When BiCuSCl$_{2}$ (space group Cmcm, orthorhombic) (gap: HSE06, wavelength: 1550, thickness: 500) is calculated with HSE06, changed by as much as spin-orbit coupling changes PBE's, the theoretical band gap in the presence of spin-orbit coupling is 1.43 eV. Experiment gives BiCuSCl2 (Cmcm) a band gap of 1.25 eV (orthorhombic Cmcm, powder, UV-vis-NIR diffuse reflectance).
We ran HSE06 on LiLuZnWO$_{6}$ (space group R3, rhombohedral) and found that its theoretical band gap in the presence of spin-orbit coupling is 4.62 eV and its formation energy ΔE$_{cp}$ relative to the most competing phases is 72 meV/atom.
We ran r²SCANh on K2Hg(NO3)4 (space group I-42m) and found that its theoretical band gap in the presence of spin-orbit coupling is 4.56 eV, its ρ is 2.86 g/cm3 and its formation energy ΔE$_{cp}$ relative to the most competing phases is 93 meV/atom.